DFT results

Task: estimate the r2SCAN+rVV10 result for LiAlSnSe4 (space group I-4).
Answer: a-axis lattice thermal conductivity at 300 K (r2SCAN, phonon BTE) 3.95 W/(m K), κ_ph(300 K) parallel to b from the Peierls–Boltzmann equation at the r²SCAN level 3.95 W/(m K), lattice thermal conductivity along the c axis at 300 K (BTE, r2SCAN) 6.27 W/(m K), phonon mean free path at 50% cumulative lattice thermal conductivity at 300 K (BTE, r2SCAN) 61.2 nm, direction-averaged phonon thermal conductivity of the isotopically pure crystal at 300 K from the Boltzmann transport equation with r2SCAN 4.86 W/(m K) and four-phonon (4ph) share of scattering among the phonons responsible for heat transport at 300 K from the Peierls–Boltzmann equation in r2SCAN 9.1 %

Task: estimate the r2SCAN+rVV10 result for tetragonal Ga₂SnTe (space group I4̄2d).
Answer: a-axis lattice thermal conductivity at 300 K (r2SCAN, phonon BTE) 9.76 W/(m K), κ_ph(300 K) parallel to b from the Peierls–Boltzmann equation at the r²SCAN level 9.76 W/(m K), lattice thermal conductivity along the c axis at 300 K (BTE, r2SCAN) 8.48 W/(m K), phonon mean free path at 50% cumulative lattice thermal conductivity at 300 K (BTE, r2SCAN) 150.8 nm, direction-averaged phonon thermal conductivity of the isotopically pure crystal at 300 K from the Boltzmann transport equation with r2SCAN 9.50 W/(m K) and four-phonon (4ph) share of scattering among the phonons responsible for heat transport at 300 K from the Peierls–Boltzmann equation in r2SCAN 13.1 %

Task: estimate the r2SCAN result for orthorhombic Ge₃NaP₃ (space group Pmc2₁).
Answer: a-axis lattice thermal conductivity at 300 K (r2SCAN, phonon BTE) 10.06 W/(m K), κ_ph(300 K) parallel to b from the Peierls–Boltzmann equation at the r²SCAN level 0.80 W/(m K), lattice thermal conductivity along the c axis at 300 K (BTE, r2SCAN) 2.04 W/(m K), phonon mean free path at 50% cumulative lattice thermal conductivity at 300 K (BTE, r2SCAN) 28.0 nm, direction-averaged phonon thermal conductivity of the isotopically pure crystal at 300 K from the Boltzmann transport equation with r2SCAN 4.42 W/(m K) and four-phonon (4ph) share of scattering among the phonons responsible for heat transport at 300 K from the Peierls–Boltzmann equation in r2SCAN 12.0 %

Task: estimate the r2SCAN result for triclinic CoNa₃O₃ (space group P1̄) (remark: without scattering by spins).
Answer: a-axis lattice thermal conductivity at 300 K (r2SCAN, phonon BTE) 2.68 W/(m K), κ_ph(300 K) parallel to b from the Peierls–Boltzmann equation at the r²SCAN level 3.07 W/(m K), lattice thermal conductivity along the c axis at 300 K (BTE, r2SCAN) 2.87 W/(m K), direction-averaged phonon thermal conductivity of the isotopically pure crystal at 300 K from the Boltzmann transport equation with r2SCAN 2.87 W/(m K) and max. principal κ_L (300 K, BTE, r2SCAN) 3.11 W/(m K)

Q: What does r2SCAN give for monoclinic Cu₂HgS₃SeSi (space group Cm)?
A: The a-axis lattice thermal conductivity at 300 K (r2SCAN, phonon BTE) is 1.63 W/(m K), the κ_ph(300 K) parallel to b from the Peierls–Boltzmann equation at the r²SCAN level is 1.57 W/(m K), the lattice thermal conductivity along the c axis at 300 K (BTE, r2SCAN) is 1.12 W/(m K), the phonon mean free path at 50% cumulative lattice thermal conductivity at 300 K (BTE, r2SCAN) is 50.9 nm, the direction-averaged phonon thermal conductivity of the isotopically pure crystal at 300 K from the Boltzmann transport equation with r2SCAN is 1.36 W/(m K) and the four-phonon (4ph) share of scattering among the phonons responsible for heat transport at 300 K from the Peierls–Boltzmann equation in r2SCAN is 23.9 %.

Task: estimate the r2SCAN result for GaAl2N3 (space group Cm).
Answer: a-axis lattice thermal conductivity at 300 K (r2SCAN, phonon BTE) 110.31 W/(m K), κ_ph(300 K) parallel to b from the Peierls–Boltzmann equation at the r²SCAN level 156.10 W/(m K), lattice thermal conductivity along the c axis at 300 K (BTE, r2SCAN) 116.50 W/(m K), phonon mean free path at 50% cumulative lattice thermal conductivity at 300 K (BTE, r2SCAN) 623.6 nm, direction-averaged phonon thermal conductivity of the isotopically pure crystal at 300 K from the Boltzmann transport equation with r2SCAN 134.65 W/(m K) and four-phonon (4ph) share of scattering among the phonons responsible for heat transport at 300 K from the Peierls–Boltzmann equation in r2SCAN 1.9 %

Q: What does r2SCAN give for orthorhombic Al₆Ba₅O₁₄ (space group Cmc2₁)?
A: The a-axis lattice thermal conductivity at 300 K (r2SCAN, phonon BTE) is 2.94 W/(m K), the κ_ph(300 K) parallel to b from the Peierls–Boltzmann equation at the r²SCAN level is 3.50 W/(m K), the lattice thermal conductivity along the c axis at 300 K (BTE, r2SCAN) is 2.51 W/(m K), the phonon mean free path at 50% cumulative lattice thermal conductivity at 300 K (BTE, r2SCAN) is 49.9 nm, the direction-averaged phonon thermal conductivity of the isotopically pure crystal at 300 K from the Boltzmann transport equation with r2SCAN is 2.99 W/(m K) and the four-phonon (4ph) share of scattering among the phonons responsible for heat transport at 300 K from the Peierls–Boltzmann equation in r2SCAN is 6.0 %.

Q: What does r2SCAN give for tetragonal Ga₂S₂Te (space group I4₁md)?
A: The a-axis lattice thermal conductivity at 300 K (r2SCAN, phonon BTE) is 4.28 W/(m K), the κ_ph(300 K) parallel to b from the Peierls–Boltzmann equation at the r²SCAN level is 4.28 W/(m K), the lattice thermal conductivity along the c axis at 300 K (BTE, r2SCAN) is 4.36 W/(m K), the phonon mean free path at 50% cumulative lattice thermal conductivity at 300 K (BTE, r2SCAN) is 204.4 nm, the direction-averaged phonon thermal conductivity of the isotopically pure crystal at 300 K from the Boltzmann transport equation with r2SCAN is 4.37 W/(m K) and the four-phonon (4ph) share of scattering among the phonons responsible for heat transport at 300 K from the Peierls–Boltzmann equation in r2SCAN is 12.0 %.

Task: estimate the r2SCAN+rVV10 result for tetragonal Al₄Sb₂SeSn (space group I4̄2m).
Answer: a-axis lattice thermal conductivity at 300 K (r2SCAN, phonon BTE) 21.36 W/(m K), κ_ph(300 K) parallel to b from the Peierls–Boltzmann equation at the r²SCAN level 21.36 W/(m K), lattice thermal conductivity along the c axis at 300 K (BTE, r2SCAN) 18.25 W/(m K), phonon mean free path at 50% cumulative lattice thermal conductivity at 300 K (BTE, r2SCAN) 286.4 nm, direction-averaged phonon thermal conductivity of the isotopically pure crystal at 300 K from the Boltzmann transport equation with r2SCAN 20.96 W/(m K) and four-phonon (4ph) share of scattering among the phonons responsible for heat transport at 300 K from the Peierls–Boltzmann equation in r2SCAN 11.9 %

Q: What does r2SCAN give for tetragonal BaMn₂Sb₂ (space group I4/mmm) (remark: without scattering by spins)?
A: The a-axis lattice thermal conductivity at 300 K (r2SCAN, phonon BTE) is 2.64 W/(m K), the κ_ph(300 K) parallel to b from the Peierls–Boltzmann equation at the r²SCAN level is 2.64 W/(m K), the lattice thermal conductivity along the c axis at 300 K (BTE, r2SCAN) is 1.31 W/(m K), the direction-averaged phonon thermal conductivity of the isotopically pure crystal at 300 K from the Boltzmann transport equation with r2SCAN is 2.20 W/(m K) and the max. principal κ_L (300 K, BTE, r2SCAN) is 2.64 W/(m K).

Q: What does r2SCAN+rVV10 give for Mg2In2S5 (space group P-3m1)?
A: The a-axis lattice thermal conductivity at 300 K (r2SCAN, phonon BTE) is 7.93 W/(m K), the κ_ph(300 K) parallel to b from the Peierls–Boltzmann equation at the r²SCAN level is 7.93 W/(m K), the lattice thermal conductivity along the c axis at 300 K (BTE, r2SCAN) is 1.34 W/(m K), the phonon mean free path at 50% cumulative lattice thermal conductivity at 300 K (BTE, r2SCAN) is 35.0 nm, the direction-averaged phonon thermal conductivity of the isotopically pure crystal at 300 K from the Boltzmann transport equation with r2SCAN is 5.79 W/(m K) and the four-phonon (4ph) share of scattering among the phonons responsible for heat transport at 300 K from the Peierls–Boltzmann equation in r2SCAN is 11.8 %.

Task: estimate the r2SCAN+D4 result for monoclinic S₃SbSc (space group P2₁/m).
Answer: a-axis lattice thermal conductivity at 300 K (r2SCAN, phonon BTE) 5.66 W/(m K), κ_ph(300 K) parallel to b from the Peierls–Boltzmann equation at the r²SCAN level 8.72 W/(m K), lattice thermal conductivity along the c axis at 300 K (BTE, r2SCAN) 1.19 W/(m K), four-phonon (4ph) share of scattering among the phonons responsible for heat transport at 300 K from the Peierls–Boltzmann equation in r2SCAN 4.1 %, phonon mean free path at 50% cumulative lattice thermal conductivity at 300 K (BTE, r2SCAN) 64.5 nm and direction-averaged phonon thermal conductivity of the isotopically pure crystal at 300 K from the Boltzmann transport equation with r2SCAN 5.21 W/(m K)

Q: What does r2SCAN give for cubic AsB?
A: The a-axis lattice thermal conductivity at 300 K (r2SCAN, phonon BTE) is 1408.43 W/(m K), the κ_ph(300 K) parallel to b from the Peierls–Boltzmann equation at the r²SCAN level is 1408.43 W/(m K), the lattice thermal conductivity along the c axis at 300 K (BTE, r2SCAN) is 1408.43 W/(m K), the phonon mean free path at 50% cumulative lattice thermal conductivity at 300 K (BTE, r2SCAN) is 1298.6 nm, the direction-averaged phonon thermal conductivity of the isotopically pure crystal at 300 K from the Boltzmann transport equation with r2SCAN is 1654.90 W/(m K) and the four-phonon (4ph) share of scattering among the phonons responsible for heat transport at 300 K from the Peierls–Boltzmann equation in r2SCAN is 24.1 %.
In the lab, AsB (F-43m) shows a thermal conductivity of 2400 W/(m K) (295 K, nanosecond TDTR with no transducer) and a thermal conductivity of 1200 W/(m K) (300 K).

Q: What does r2SCAN give for ferroelectric LiTaO3 (space group R3c)?
A: The a-axis lattice thermal conductivity at 300 K (r2SCAN, phonon BTE) is 5.95 W/(m K), the κ_ph(300 K) parallel to b from the Peierls–Boltzmann equation at the r²SCAN level is 5.95 W/(m K), the lattice thermal conductivity along the c axis at 300 K (BTE, r2SCAN) is 8.29 W/(m K), the phonon mean free path at 50% cumulative lattice thermal conductivity at 300 K (BTE, r2SCAN) is 20.1 nm, the direction-averaged phonon thermal conductivity of the isotopically pure crystal at 300 K from the Boltzmann transport equation with r2SCAN is 6.75 W/(m K) and the four-phonon (4ph) share of scattering among the phonons responsible for heat transport at 300 K from the Peierls–Boltzmann equation in r2SCAN is 7.1 %.
In the lab, it shows a thermal conductivity of 4.4 W/(m K) (298 K) and a thermal conductivity of 4.04 W/(m K) (single crystal, manufacturer's value).

Task: estimate the r2SCAN result for La3NS3 (space group Pnma).
Answer: a-axis lattice thermal conductivity at 300 K (r2SCAN, phonon BTE) 1.30 W/(m K), κ_ph(300 K) parallel to b from the Peierls–Boltzmann equation at the r²SCAN level 3.60 W/(m K), lattice thermal conductivity along the c axis at 300 K (BTE, r2SCAN) 1.40 W/(m K), phonon mean free path at 50% cumulative lattice thermal conductivity at 300 K (BTE, r2SCAN) 14.8 nm, direction-averaged phonon thermal conductivity of the isotopically pure crystal at 300 K from the Boltzmann transport equation with r2SCAN 2.11 W/(m K) and four-phonon (4ph) share of scattering among the phonons responsible for heat transport at 300 K from the Peierls–Boltzmann equation in r2SCAN 5.4 %

Q: What does r2SCAN give for CdGeP₂ chalcopyrite?
A: The a-axis lattice thermal conductivity at 300 K (r2SCAN, phonon BTE) is 14.07 W/(m K), the κ_ph(300 K) parallel to b from the Peierls–Boltzmann equation at the r²SCAN level is 14.07 W/(m K), the lattice thermal conductivity along the c axis at 300 K (BTE, r2SCAN) is 14.02 W/(m K), the phonon mean free path at 50% cumulative lattice thermal conductivity at 300 K (BTE, r2SCAN) is 341.4 nm, the direction-averaged phonon thermal conductivity of the isotopically pure crystal at 300 K from the Boltzmann transport equation with r2SCAN is 14.55 W/(m K) and the four-phonon (4ph) share of scattering among the phonons responsible for heat transport at 300 K from the Peierls–Boltzmann equation in r2SCAN is 11.3 %.
Experiment gives CdGeP2 (I-42d) a thermal conductivity of 0.11 W/(cm K) (polycrystal, 298.2 K, n-type, stoichiometric) and a thermal conductivity of 11 W/(m K) (300 K).

Task: estimate the r2SCAN result for aeschynite-type CaO₆Ta₂.
Answer: a-axis lattice thermal conductivity at 300 K (r2SCAN, phonon BTE) 4.28 W/(m K), κ_ph(300 K) parallel to b from the Peierls–Boltzmann equation at the r²SCAN level 9.72 W/(m K), lattice thermal conductivity along the c axis at 300 K (BTE, r2SCAN) 3.71 W/(m K), phonon mean free path at 50% cumulative lattice thermal conductivity at 300 K (BTE, r2SCAN) 23.2 nm, direction-averaged phonon thermal conductivity of the isotopically pure crystal at 300 K from the Boltzmann transport equation with r2SCAN 5.95 W/(m K) and four-phonon (4ph) share of scattering among the phonons responsible for heat transport at 300 K from the Peierls–Boltzmann equation in r2SCAN 5.5 %

Task: estimate the r2SCAN result for tetragonal Al₂BeS₄ (space group I4̄2m).
Answer: a-axis lattice thermal conductivity at 300 K (r2SCAN, phonon BTE) 26.91 W/(m K), κ_ph(300 K) parallel to b from the Peierls–Boltzmann equation at the r²SCAN level 26.91 W/(m K), lattice thermal conductivity along the c axis at 300 K (BTE, r2SCAN) 28.38 W/(m K), phonon mean free path at 50% cumulative lattice thermal conductivity at 300 K (BTE, r2SCAN) 129.9 nm, direction-averaged phonon thermal conductivity of the isotopically pure crystal at 300 K from the Boltzmann transport equation with r2SCAN 27.76 W/(m K) and four-phonon (4ph) share of scattering among the phonons responsible for heat transport at 300 K from the Peierls–Boltzmann equation in r2SCAN 4.8 %

Q: What does r2SCAN give for LaTiSbO6 (space group P312)?
A: The a-axis lattice thermal conductivity at 300 K (r2SCAN, phonon BTE) is 5.30 W/(m K), the κ_ph(300 K) parallel to b from the Peierls–Boltzmann equation at the r²SCAN level is 5.30 W/(m K), the lattice thermal conductivity along the c axis at 300 K (BTE, r2SCAN) is 4.27 W/(m K), the phonon mean free path at 50% cumulative lattice thermal conductivity at 300 K (BTE, r2SCAN) is 15.6 nm, the direction-averaged phonon thermal conductivity of the isotopically pure crystal at 300 K from the Boltzmann transport equation with r2SCAN is 4.96 W/(m K) and the four-phonon (4ph) share of scattering among the phonons responsible for heat transport at 300 K from the Peierls–Boltzmann equation in r2SCAN is 5.0 %.

Task: estimate the r2SCAN result for double perovskite Ba₂O₆ScTa.
Answer: a-axis lattice thermal conductivity at 300 K (r2SCAN, phonon BTE) 7.54 W/(m K), κ_ph(300 K) parallel to b from the Peierls–Boltzmann equation at the r²SCAN level 7.54 W/(m K), lattice thermal conductivity along the c axis at 300 K (BTE, r2SCAN) 7.54 W/(m K), phonon mean free path at 50% cumulative lattice thermal conductivity at 300 K (BTE, r2SCAN) 23.2 nm, direction-averaged phonon thermal conductivity of the isotopically pure crystal at 300 K from the Boltzmann transport equation with r2SCAN 7.57 W/(m K) and four-phonon (4ph) share of scattering among the phonons responsible for heat transport at 300 K from the Peierls–Boltzmann equation in r2SCAN 8.0 %

Task: estimate the r2SCAN result for tetragonal CLi₂N₂ (space group I4/mmm).
Answer: a-axis lattice thermal conductivity at 300 K (r2SCAN, phonon BTE) 16.01 W/(m K), κ_ph(300 K) parallel to b from the Peierls–Boltzmann equation at the r²SCAN level 16.01 W/(m K), lattice thermal conductivity along the c axis at 300 K (BTE, r2SCAN) 14.07 W/(m K), phonon mean free path at 50% cumulative lattice thermal conductivity at 300 K (BTE, r2SCAN) 22.0 nm, direction-averaged phonon thermal conductivity of the isotopically pure crystal at 300 K from the Boltzmann transport equation with r2SCAN 15.62 W/(m K) and four-phonon (4ph) share of scattering among the phonons responsible for heat transport at 300 K from the Peierls–Boltzmann equation in r2SCAN 34.0 %

Q: What does r2SCAN give for chalcopyrite InLiTe₂ (space group I4̄2d)?
A: The a-axis lattice thermal conductivity at 300 K (r2SCAN, phonon BTE) is 4.63 W/(m K), the κ_ph(300 K) parallel to b from the Peierls–Boltzmann equation at the r²SCAN level is 4.63 W/(m K), the lattice thermal conductivity along the c axis at 300 K (BTE, r2SCAN) is 6.37 W/(m K), the phonon mean free path at 50% cumulative lattice thermal conductivity at 300 K (BTE, r2SCAN) is 144.2 nm, the direction-averaged phonon thermal conductivity of the isotopically pure crystal at 300 K from the Boltzmann transport equation with r2SCAN is 5.31 W/(m K) and the four-phonon (4ph) share of scattering among the phonons responsible for heat transport at 300 K from the Peierls–Boltzmann equation in r2SCAN is 22.4 %.

Q: What does r2SCAN give for trigonal ordered In₀.₅Ga₀.₅N (space group P3m1)?
A: The a-axis lattice thermal conductivity at 300 K (r2SCAN, phonon BTE) is 83.15 W/(m K), the κ_ph(300 K) parallel to b from the Peierls–Boltzmann equation at the r²SCAN level is 83.15 W/(m K), the lattice thermal conductivity along the c axis at 300 K (BTE, r2SCAN) is 64.77 W/(m K), the phonon mean free path at 50% cumulative lattice thermal conductivity at 300 K (BTE, r2SCAN) is 214.6 nm, the direction-averaged phonon thermal conductivity of the isotopically pure crystal at 300 K from the Boltzmann transport equation with r2SCAN is 80.44 W/(m K) and the four-phonon (4ph) share of scattering among the phonons responsible for heat transport at 300 K from the Peierls–Boltzmann equation in r2SCAN is 6.0 %.

Task: estimate the r2SCAN+rVV10 result for DySCl (space group P21/c).
Answer: a-axis lattice thermal conductivity at 300 K (r2SCAN, phonon BTE) 2.15 W/(m K), κ_ph(300 K) parallel to b from the Peierls–Boltzmann equation at the r²SCAN level 3.18 W/(m K), lattice thermal conductivity along the c axis at 300 K (BTE, r2SCAN) 3.22 W/(m K), phonon mean free path at 50% cumulative lattice thermal conductivity at 300 K (BTE, r2SCAN) 18.9 nm, direction-averaged phonon thermal conductivity of the isotopically pure crystal at 300 K from the Boltzmann transport equation with r2SCAN 2.92 W/(m K) and four-phonon (4ph) share of scattering among the phonons responsible for heat transport at 300 K from the Peierls–Boltzmann equation in r2SCAN 10.0 %